Computed values

Fe9Co2Ni [P4/mmm]
functional: EAM (force field)
bulk modulus B0: 173 GPa

C12H10CuN12 [No. 2], -1.5% biaxial strain in the (001) plane
functional: r2SCAN+D3(BJ)
volume: 10.2 Å3/atom
expt.: unstrained C12H10CuN12 (P-1): volume = 10.92 Å³/atom (293 K, diffraction)

Fe3Co2Al3 [R3m], at 12 GPa
functional: GGA-PBEsol
DOS within ~0.2 eV of EF: 0.614 states/eV per atom
spin polarisation of the electronic states near the Fermi level: 44.88 %
maximum local spin moment: 2.303 μB

Cs2NaLi2Br5 [P1], +1.5% uniaxial strain along [100]
functional: HSE
remark: doubtful: the cell's symmetry or starting geometry may have kept it from a lower structure
theoretical min. direct gap: 5.393 eV

CdHg3Zn4Se8 [P3m1]
functional: SevenNet-0 (machine-learned potential)
remark: without LO-TO splitting
highest phonon wavenumber at q = 0 (without LO–TO splitting): 201 cm^-1

AlCo [No. 166]
functional: PET-OMat-S (machine-learned potential)
formation energy per atom: -0.26 eV/atom
expt.: AlCo (CsCl type, Pm-3m): formation enthalpy = -26.4 kcal/mol, or -0.572 eV/atom

AlTaHf [No. 194]
functional: r²SCAN
DOS within ~0.2 eV of EF: 0.334 states/eV per atom
G_VRH: 81.54 GPa
E_VRH: 207.6 GPa
elastic constant C11: 273.4 GPa
elastic constant C12: 121.6 GPa
elastic constant C13: 60.86 GPa

Al3CuPtIr [No. 25]
functional: HSE
remark: doubtful: it includes the strain energy of another functional's geometry
formation energy per atom: -0.26 eV/atom

Fe3CoSi4 [R3]
functional: GGA-PBEsol
unit cell dimension a: 6.222 Å
lattice parameter c: 7.647 Å
D_calc: 6.584 g/cm^3
average nearest-neighbour interatomic distance: 2.266 Å
minimum first-shell distance around Fe: 2.262 Å
longest Fe–X distance (X = first-shell neighbor): 2.708 Å

FeMnRb2C6N6 [No. 225], -0.5% uniaxial strain along [111]
functional: r2SCAN-L
magnetic moment: 0.06 Bohr magnetons per atom

scheelite WSrO4
functional: AK13
remark: doubtful
orientationally averaged effective hole mass (harmonic average): 3.350 m0

CaGeBr6 [Fm-3m]
functional: HSE
formation energy per atom: -0.98 eV/atom